We ran r2SCAN meta-GGA on Cu2Mn4Se5 (space group Cm) and found that its density ρ is 4.90 g cm⁻³, its signed distance to the hull of all other phases (positive above) is 36 meV per atom and its atomisation energy per atom is 3.72 eV/atom.
When Li4AgFeCl8 (space group C2/m, No. 12) is calculated with r2SCAN+U, the calculated minimum direct energy gap is 1.59 eV.
We ran GGA-PBE on Cr2TiO6 (space group Fddd, No. 70) and found that its volume per atom is 10.9 Å³/atom.
We ran GGA-PBE on Hf2SnS5 (space group P3m1, No. 156) and found that its density ρ is 4.75 g cm⁻³, its signed distance to the hull of all other phases (positive above) is 36 meV per atom and its atomisation energy per atom is 5.18 eV/atom.
When AgAuF5 (space group P-1, No. 2) is calculated with r2SCAN meta-GGA, the volume per atom is 15.3 Å³/atom.
When MgAu3 (space group I4/mmm) is calculated with GGA-PBE, the formation energy per atom is -0.41 eV/atom.
When K2CoSe2 (space group Ibam, No. 72) is calculated with r2SCAN+rVV10, the density ρ is 3.48 g cm⁻³, the signed distance to the hull of all other phases (positive above) is -55 meV per atom and the atomisation energy per atom is 3.44 eV/atom.
When MnReBr6 (space group P-31m) is calculated with r2SCAN+U, the formation energy per atom is -0.74 eV/atom.
When HfTa3B4 (space group Pm, No. 6) is calculated with r2SCAN meta-GGA, the formation energy per atom is -0.87 eV/atom.
We ran r2SCAN meta-GGA on SrMn2AsF3 (space group I-4m2, No. 119) and found that its stabilisation energy of the lowest-energy order found (collinear or non-collinear) with respect to the candidate's own magnetic order is 9.8 meV per magnetic atom, its energy lowering due to spin noncollinearity with the structure frozen is 0.0 meV per magnetic atom, its noncollinear stabilization energy relative to the most stable collinear configuration is 0.0 meV per magnetic atom, its stabilisation energy of non-coplanar magnetic order with respect to the lowest-energy planar or collinear order is 0.0 meV per magnetic atom, its EFM − E_min (minimum over collinear and non-collinear orders) is 353 meV per magnetic atom and its magnetization allowing for noncollinear spins is 0.00 T.
When MgMn6Ga2Ge4 (space group P6/mmm) is calculated with r2SCAN meta-GGA, the magnetic moment per atom is 0.00 μ_B/atom.
When BaNiP2 (space group Pmma, No. 51) is calculated with r2SCAN meta-GGA, the magnetic moment per atom is 0.00 μ_B/atom.
We ran r2SCAN meta-GGA on Ba4Cu2Sc2O9 (space group Fmmm, No. 69) and found that its formation energy per atom is -2.70 eV/atom.
We ran r2SCAN meta-GGA on YbMgNiH4 (space group P2_13, No. 198) and found that its formation energy per atom is -0.46 eV/atom.
We ran HSE06 hybrid DFT on CuAlSnSe4 (space group I-4) and found that its calculated minimum direct energy gap is 1.59 eV.
We ran r2SCAN+U on MnMoO4 (space group F-43m, No. 216) and found that its density ρ is 2.16 g cm⁻³ and its signed distance to the hull of all other phases (positive above) is 83 meV per atom. As measured, MnMoO4 (α, C2/m) has a density of 4.05 g/cm³ (297 K, pycnometry).
We ran GGA-PBE on LiMgSbO4 (space group P2/c, No. 13) and found that its density ρ is 4.46 g cm⁻³, its signed distance to the hull of all other phases (positive above) is 23 meV per atom and its atomisation energy per atom is 4.54 eV/atom.
We ran r2SCAN+rVV10 on KTl2VO4 (space group P-1, No. 2) and found that its calculated minimum direct energy gap is 3.30 eV.
When half-Heusler LiBeAs is calculated with HSE06 hybrid DFT, the formation energy per atom is -0.50 eV/atom.
When (C4N2Cl4)(Cl2)2 (space group P-1, No. 2) is calculated with r2SCAN+D4, the formation energy per atom is -0.08 eV/atom.
We ran r2SCAN meta-GGA on Na2CdIrO4 (space group C2/m, No. 12) and found that its density ρ is 7.24 g cm⁻³, its signed distance to the hull of all other phases (positive above) is 23 meV per atom and its atomisation energy per atom is 4.03 eV/atom.
We ran r2SCANh on SrBi2Al2O7 (space group I4/mmm, No. 139) and found that its formation energy per atom is -2.40 eV/atom.
When TlLaTe2 (space group R-3m, No. 166) is calculated with r2SCAN meta-GGA, the formation energy per atom is -1.35 eV/atom.
When ZnV2O6 (space group C2/m, No. 12) is calculated with GGA-PBE, the volume per atom is 13.4 Å³/atom. Measurements on ZnV2O6 (C2) find a volume of 11.07 Å³/atom (diffraction).
When CaO2H2 (space group P-3m1, No. 164) is calculated with GGA-PBE, the calculated minimum direct energy gap is 4.09 eV.
When Cu2ZnGa2S5 (space group C222, No. 21) is calculated with r2SCAN meta-GGA, the formation energy per atom is -0.76 eV/atom.
We ran GGA-PBE on CsRh2Te2 (space group I4/mmm, No. 139) and found that its magnetic moment per atom is 0.13 μ_B/atom.
When BaY2PdO5 (space group P4/mbm, No. 127) is calculated with GGA-PBE, the calculated minimum direct energy gap is 2.19 eV.
When CsLaCd3Te5 (space group R3m) is calculated with HSE06 hybrid DFT, the calculated energy gap is 1.86 eV.
We ran the Bethe-Salpeter equation (on r2SCAN's bands) on Mg3Sc2Si3O12 (space group I-42d, No. 122) and found that its lowest singlet exciton binding energy from the Bethe–Salpeter equation is 1.707 eV, its energy of the first bright exciton relative to the lowest singlet exciton is 255 meV, its splitting between the lowest singlet and the first non-dark singlet is 79 meV, its total oscillator strength f_tot of the first bright exciton is 0.89 per nm³, its oscillator strength of the first bright exciton along its strongest polarization direction is 1.3 per nm³ and its exciton singlet–triplet splitting is 64.4 meV.
We ran r2SCAN meta-GGA on CaPo (space group F-43m, No. 216) and found that its formation energy per atom is -1.37 eV/atom.
We ran r2SCAN+rVV10 on Cs3KCdSe3 (space group P31c, No. 159) and found that its calculated energy gap is 2.20 eV.